K2EuWO4(PO4) (Ibca): theory against experiment

Volume: calculated: DFT-r2SCAN 16.39 Å³/atom | measured: 16.31 Å³/atom (293 K, diffraction)